Computed values

Compound & Symmetry & System & Method & Remark & Result & experimental value \\
\hline
Ru2Al3 & No. 139 & uniaxial strain ∥ [100]: +2% & r²SCAN-L & - & density of states within about 0.2 eV of the Fermi level 0.264 states/eV per atom; energy relative to the unstrained cell 4.249 meV/atom; uniaxial stress, positive in tension 4.804 GPa & - \\
In6AlAs7 & No. 160 & - & r²SCAN & without LO-TO splitting & highest zone-center phonon 359 cm-1 & - \\
Ta5Mo3 & Im-3m & - & r²SCAN & - & lattice constant a 6.478 Å; density 14.57 g/cm³; mean distance to the nearest neighbour 2.805 Å & - \\
MnRu2Sn & Fm-3m & - & GGA-PBEsol & not the ground state; without LO-TO splitting & highest zone-center phonon 227 cm-1 & - \\
Cs2Pb2BrCl5 & No. 8 & - & evGW0@r²SCAN & - & calculated smallest direct gap 5.215 eV & - \\
In2AlGaS4 & No. 1 & - & GGA-PBEsol & - & bulk modulus 35 GPa & - \\
LiH2I & No. 59 & - & BEEF-vdW & - & formation energy -0.68 eV/atom & - \\
RhLi2Ga & No. 123 & - & AM05 & - & volume 13.4 Å³/atom & RhLi2Ga (F-43m): volume = 13.72 Å³/atom (diffraction) \\
SnSTe & No. 186 & uniaxial strain ∥ [1-100]: -1% & HSE06+D3(BJ) & - & volume 25.2 Å³/atom & - \\
BeHg2Te3 & No. 156 & - & r²SCAN+rVV10 & doubtful: it includes the strain energy of another functional's geometry & formation energy -0.18 eV/atom & - \\
Sn2GePb5 & No. 6 & +4.5% (001) biaxial strain, out-of-plane dimension fixed & HSE & - & calculated band gap 0.00 eV & - \\
HfZrS4 & No. 10 & uniaxial strain ∥ [010]: -2% & LDA & - & calculated band gap 0.68 eV & - \\
BaCa3CdTe5 & No. 8 & using the BaSrCa3Te5 cell parameters & GGA-PBEsol & - & mean distance to the nearest neighbour 3.133 Å; mean distance from the Cd site to its 6 nearest neighbours 3.143 Å & - \\
SrCaAu2Zn & No. 44 & uniaxial strain ∥ [001]: +2% & PET-MAD-S 1.6 (machine-learned potential) & without LO-TO splitting & highest zone-center phonon 153 cm-1 & - \\
SnSi3 & No. 156 & at p = 4 GPa & r²SCAN & - & change in volume -4.602 % & - \\
ScZr2N & Cmmm & - & HSE & - & bulk modulus 114 GPa & - \\